Calculated properties

TASK predicts that Al2 Fe3 Si1 (space group P-3m1, trigonal) ((0001)-plane biaxial strain: +2%, cell clamped out of plane) (remark: doubtful: the run may have ended in a false, metastable or unconverged electronic or spin state) has a net magnetization of 0.92 μB/atom. DFT (PBEsol) predicts that Ba2 Os1 P2 (space group I4/mmm, tetragonal) has an average volume per atom of 29.2 Å³/atom. DFT (PBEsol) predicts that Ga1 In2 N3 Sc9 (space group P-3m1, trigonal) (keeping the Ti9In2GaN3 lattice) has a DOS within ~0.4 eV of E_F of 0.356 states/eV per atom. DFT (LDA) predicts that Co4 Ni3 Pt1 (space group C2/m, monoclinic) has a calculated electronic band gap of 0.00 eV. DFT (PBEsol) predicts that Ru3Co2Al5 (space group R-3m) (at 3 GPa) has an average volume per atom of 12.3 Å³/atom. EAM (force field) gives Ni2PtAl3 (space group P3m1) (remark: doubtful: it relaxed to a cell whose proportions differ from the given one's by over 8%) an average volume per atom of 14.3 Å³/atom. hybrid DFT (HSE06) gives Ag1 Al2 Cu1 S3 Te1 (space group Pm, monoclinic) an E − E(P1 order, 67% unlike pairs) of 74.37 meV atom⁻¹. DFT (r2SCAN) gives Ga8 Ge1 O4 Si3 (space group C2, monoclinic) ((100)-plane biaxial strain: +3%, cell clamped out of plane) a DOS within ~0.4 eV of E_F of 0.099 states/eV per atom, an E(ε) − E(0) of 19.61 meV atom⁻¹ and an average in-plane normal stress (+ tensile, − compressive) of 5.957 GPa. SevenNet-l3i5+D3(BJ) (machine-learned potential) gives C3H5As3O8 (space group Cmc21, orthorhombic) (remark: without LO-TO splitting) a highest Γ-point phonon frequency of 3087 cm⁻¹. HSE06+D3 predicts that S4 Ti1 Zr1 (space group P2/m, monoclinic) (+3% biaxial strain parallel to (100)) has a lattice parameter a of 5.838 Å, a cell length b of 3.636 Å, a cell parameter along the c axis of 6.299 Å, a crystallographic density D_x of 3.321 g/cm³, a mean nearest-neighbor separation of 2.469 Å and a minimum first-shell distance around Ti of 2.445 Å. SevenNet-l3i5 (machine-learned potential) predicts that Mn2CoPd3 (space group Cmmm) (remark: without LO-TO splitting) has a highest Γ-point phonon frequency of 206 cm⁻¹. TASK gives Bi3 O16 Sb1 V4 (space group P2, monoclinic) a calculated smallest valence-to-conduction band gap at the same k-point of 2.439 eV. SCAN predicts that gamma-Cu3Sn (space group Fm-3m, cubic) has an average volume per atom of 13.9 Å³/atom. As measured, Cu3Sn (Cmcm) has a volume of 14.29 Å³/atom (293 K, diffraction). rVV10 predicts that SnPt2S3Se3 (space group P3m1) (-0.8% biaxial strain in the (0001) plane) has an E(ε) − E(0) of 1.391 meV atom⁻¹ and an average in-plane normal stress (+ tensile, − compressive) of -1.277 GPa. DFT (r2SCAN) gives Mo1 Ni2 Ru2 Si6 Ta1 (space group Cm, monoclinic) a minimum first-shell distance around Ru of 2.425 Å and a d_max from Ru to its first coordination shell of 2.544 Å. DFT (PBEsol) predicts that As1 Pt1 Tb1 (space group P42/mmc, tetragonal) has a crystallographic density D_x of 10.79 g/cm³ and a mean nearest-neighbor separation of 2.796 Å.